HSE06 run on trigonal NaCaLaF6 [P3] finished: cell volume per atom = 13.5 Å^3/atom
r2SCAN+rVV10 run on hexagonal NaCuMn2O6 [P63/mcm] finished: bulk modulus B_0 = 75 GPa
r2SCAN+U run on monoclinic CrF4 [P21/c] finished: cell volume per atom = 12.2 Å^3/atom [observed: CrF4 (C2/c): volume = 12.42 Å³/atom (diffraction)]
r2SCAN run on orthorhombic HgZnF4 [Cmmm] finished: formation energy = -2.05 eV atom⁻¹
r2SCAN+rVV10 run on CdCl2-type NiBr2 finished: density = 4.77 g/cm3, atomisation energy per atom = 3.30 eV atom⁻¹ [observed: density = 5.098 g/cm³ (300 K), cohesive energy = 2.96 eV per atom (heats of formation)]
HSE06 run on rhombohedral CdPtF6 [R-3] finished: calculated minimum direct band gap = 4.45 eV
r2SCAN run on Li2MgBi [F-43m] finished: cell volume per atom = 22.3 Å^3/atom
r2SCAN run on orthorhombic MgCoGa2 [Pnma] finished: calculated bandgap = 0.00 eV
r2SCAN run on β-Ta2H finished: density = 15.58 g/cm3, atomisation energy per atom = 6.27 eV atom⁻¹, D(E_F) = 0.48 per eV per atom
HSE06 run on orthorhombic Ba3Ag2AuP3 [Cmcm] finished: calculated bandgap = 0.45 eV
r2SCAN run on trigonal U2O2Se [P-3m1] finished: formation energy = -2.89 eV atom⁻¹
r2SCAN run on V5B10C2 [Amm2] finished: magnetic moment = 0.00 μB per atom
r2SCAN+rVV10 run on rhombohedral K5As2 [R-3m] finished: cell volume per atom = 34.8 Å^3/atom
PBE run on monoclinic Rb2BeCl4 [P21/m] finished: magnetic moment = 0.00 μB per atom
r2SCAN run on monoclinic SrGe2S5 [C2] finished: density = 3.32 g/cm3, atomisation energy per atom = 3.92 eV atom⁻¹
HSE06 run on rhombohedral YInTe2 [R-3m] finished: cell volume per atom = 34.2 Å^3/atom
r2SCAN+rVV10 run on trigonal TiVI6 [P-31m] finished: formation energy = -0.86 eV atom⁻¹
r2SCAN run on LaMgAl [Imma] finished: density = 4.24 g/cm3, atomisation energy per atom = 3.43 eV atom⁻¹, D(E_F) = 0.48 per eV per atom
rev-vdW-DF2 run on Rb2Mg2BiSb [P4mm] finished: formation energy = -0.57 eV atom⁻¹
G0W0 with spin-orbit coupling run on cubic K2PdBr6 [Fm-3m] finished: calculated bandgap = 1.95 eV
r2SCAN run on orthorhombic ZrFe3CoP2 [Pmn21] finished: cell volume per atom = 12.6 Å^3/atom
PBE run on TiO2 [C2/m] finished: cell volume per atom = 12.8 Å^3/atom [observed: TiO2 (P42/mnm): volume = 10.41 Å³/atom (diffraction)]
r2SCAN run on monoclinic RbNaP2O6 [C2] finished: cell volume per atom = 15.6 Å^3/atom
r2SCAN run on MAX-phase Hf2AlC finished: formation energy = -0.77 eV atom⁻¹